First-principles data

PAsO₄ (space group Pnma, #62) by SevenNet-l3i5+D3(BJ) (machine-learned potential) → volume 13 Å³ per atom [experiment: volume 12.71 Å³/atom (diffraction)]
RbAlO₂ (space group Pna2₁, #33) by PBE+D3(BJ) → volume 16 Å³ per atom [experiment: RbAlO2 (Fd-3m): volume 15.47 Å³/atom (diffraction)]
CsKTl₂O₂ (space group P-1, #2) by MACE-MPA-0+D3(BJ) (machine-learned potential) → volume 26 Å³ per atom
YSc₃Ga₂N₆ (space group Pmm2, #25) by DFT-PBE → volume 12 Å³ per atom